Calculated properties

PBEsol run on La2Cu2S5 (space group P42/m) finished: cell volume per atom = 21 Å^3/atom
OFR2 run on GaYZn (space group Imm2, #44), uniaxially strained by -3% along [001] finished: electronic DOS in a window of about ±0.2 eV centered on the Fermi energy = 0.601 states/eV per atom
LDA run on Au3CoNi12 (space group P4/mmm, #123) finished: net magnetization = 0.5 μB/atom
PBEsol+DMFT run on chromium phosphide (CrP) (space group Cmcm, #63) finished: computed electronic band gap = 0.0 eV
PET-MAD-S 1.6 (machine-learned potential) run on Hg2Mg3Te5 (space group R3m) finished: c44 = 9.51 GPa, Hill-averaged Poisson ratio = 0.366, polycrystalline longitudinal elastic wave velocity vl = 3.091 km/s, shear sound speed (polycrystalline) = 1.422 km/s, elastic Debye temperature θD = 146.6 K
PET-OMAD-S (machine-learned potential) run on CdGeRb2Te4 (space group I-42m, #121) finished: cell volume per atom = 34 Å^3/atom
HSE06 run on MgZn2O3 (space group P-3m1), +0.8% biaxial strain in the (0001) plane finished: cell parameter a = 3.035 Å, c = 14.68 Å, volumetric mass density = 5.760 g/cm³, average nearest-neighbor distance ⟨dNN⟩ = 2.132 Å, shortest Zn nearest-neighbour distance = 2.144 Å, longest Zn bond length in the first coordination shell = 2.152 Å
r²SCAN run on chromium(III) telluride (Cr2Te3) (space group R-3, #148), lattice fixed to that of Ti2Te3 finished: computed electronic band gap = 0.0 eV
HSE06 run on barium nickelate (BaNiO3) (space group P63mc, #186) finished: computed electronic band gap = 3.1 eV
PBEsol run on Al2BaO7Sc2 (space group P63/m, #176), at p = 4.5 GPa finished: computed direct band gap = 4.823 eV
PET-MAD-S 1.6 (machine-learned potential) run on K3MgP2Rb (space group R3m, #160) finished: K0 = 17 GPa
r²SCAN+rVV10 run on BiGeSbTe4 (space group Cm, #8), -1.2% biaxial strain parallel to (100) finished: cell parameter a = 29.18 Å, lattice parameter b = 4.213 Å, c = 7.310 Å, volumetric mass density = 6.778 g/cm³, average nearest-neighbor distance ⟨dNN⟩ = 2.967 Å, shortest Sb nearest-neighbour distance = 2.958 Å
r²SCAN run on GaMn4N2Zn (space group P-6m2, #187) finished: electronic DOS in a window of about ±0.2 eV centered on the Fermi energy = 0.446 states/eV per atom, spin polarisation near the Fermi level = -0.51 %, largest local magnetic moment (spin contribution) = 3.119 Bohr magnetons
PBEsol run on B2PSb (space group I-42d, #122) finished: computed electronic band gap = 0.8 eV
r²SCAN0 run on AgGaSe2 (space group P42/m) finished: computed electronic band gap = 4.3 eV [expt.: AgGaSe2 (I-42d): band gap = 1.81 eV (298 K, direct)]
r²SCAN run on Ga3AlBSb5 (space group R3m) finished: cell parameter a = 4.224 Å, c = 52.10 Å, volumetric mass density = 5.294 g/cm³, average nearest-neighbor distance ⟨dNN⟩ = 2.544 Å, shortest Ga nearest-neighbour distance = 2.614 Å, longest Ga bond length in the first coordination shell = 2.645 Å
GW (G₀W₀@r²SCAN) run on CdGeRb2Se4 (space group I-4, #82) finished: computed direct band gap = 2.998 eV, median optical transition energy E_med = 6.709 eV
PBEsol run on FeGe3Ir4La2 (space group P-4m2, #115) (remark: not the ground state) finished: shear sound speed (polycrystalline) = 2.201 km/s, elastic Debye temperature θD = 280.6 K
PBEsol run on Mg2N4SiSn (space group I-4, #82), uniaxially strained by +2% along [001] finished: cell volume per atom = 12 Å^3/atom
PBEsol run on F6MoP (space group R-3, #148) finished: formation energy per atom = -1.9 eV atom⁻¹
LAK run on AuBa2IO2 (space group R-3m, #166) finished: effective mass of electrons = 0.61 mₑ
SevenNet-l3i5 (machine-learned potential) run on NpNi2Si2 (space group I4/mmm) (remark: not the ground state) finished: cell volume per atom = 15 Å^3/atom
PBEsol run on Cl5GaNa4 (space group C2/m, #12) finished: cell volume per atom = 23 Å^3/atom
LDA run on MoS4Se2Ta2 (space group P-6m2, #187), -3% biaxial strain parallel to (0001) finished: cell volume per atom = 18 Å^3/atom
HSEsol run on Al4CoNb2 (space group Cm, #8), alternating spin-up and spin-down (001) planes finished: electronic DOS in a window of about ±0.4 eV centered on the Fermi energy = 0.249 states/eV per atom, largest local magnetic moment (spin contribution) = 1.831 Bohr magnetons
evGW@r²SCAN run on pyrite-type GeN2, under uniaxial strain of -3% in the [111] direction, other dimensions fixed finished: energy at which optical absorption first reaches 10 per micrometre = 5.706 eV, spectral reflectance at 589 nm = 16.64 %, n at 589 nm = 2.378, extinction coefficient k at 589 nm = 0.000, n at 193 nm = 2.935, extinction coefficient k at 193 nm = 0.428
DD-r²SCANH run on C4H8N2O2Se (space group P-1, #2), +1% biaxial strain parallel to (010) finished: computed direct band gap = 5.025 eV
PBEsol run on Al4CuIr3 (space group I4/mmm, #139), I4/mmm-ordered, unlike-pair fraction 50% finished: polycrystalline longitudinal elastic wave velocity vl = 5.456 km/s, shear sound speed (polycrystalline) = 2.929 km/s, elastic Debye temperature θD = 410.8 K
vdW-DF-cx run on Ag4BaMg6 (space group P-6m2, #187), shear strain of +4.5% between the [11-20] and [0001] directions finished: electronic DOS in a window of about ±0.4 eV centered on the Fermi energy = 0.530 states/eV per atom, elastic strain energy = 2.416 meV/atom, σ_shear = 0.870 GPa
r²SCAN run on B2 MnNi finished: net magnetization = 2.4 μB/atom
PBEsol run on KNaSr2Cl6 (space group R3), +2.25% uniaxial strain along [11-20] (remark: doubtful) finished: harmonic mean of the directional hole effective masses = 1.488 mₑ
r²SCAN run on C2H4N2O2 (space group P21/c, #14) (remark: doubtful: it includes the strain energy of another functional's geometry) finished: formation energy per atom = -0.5 eV atom⁻¹ [expt.: formation enthalpy = -331 kJ/mol (from enthalpy of combustion)]